First-principles data

* Heusler ScCu2In: CHGNet 0.3.0 (machine-learned potential) lowest optical phonon at the zone centre (negative if imaginary) 41.10 cm⁻¹
* SnPbSi2O8 (space group P2/m, monoclinic): PET-OMAD-S+D3(BJ) (machine-learned potential) (remark: without LO-TO splitting) top optical phonon 885 cm-1
* CsPbO6I (space group P312, trigonal): PBE0+SOC bulk modulus 46 GPa
* KN3 (space group R-3m, rhombohedral): LDA (remark: without LO-TO splitting) top optical phonon 2131 cm-1; vs measured: KN3 (I4/mcm): highest zone-centre phonon = 2002 cm⁻¹ (infrared)
* SrCdO2 (space group Pnma, orthorhombic): PBEsol calculated band gap 0.75 eV
* Ti3Ta2NbCu3Ru3 (space group Cmm2): PET-OMat-S (machine-learned potential) volume 15.1 Å³/atom
* AgCuSi (space group P-6m2): r2SCAN density 7.534 g/cm³, mean distance to the nearest neighbour 2.552 Å, lattice constant a 4.189 Å, lattice constant c 2.894 Å, mean distance from the Si site to its 3 nearest neighbours 2.418 Å
* ZrNb2ReS8 (space group P3m1, trigonal), +0.8% biaxial strain in the (0001) plane: LDA net moment 0.00 μB/atom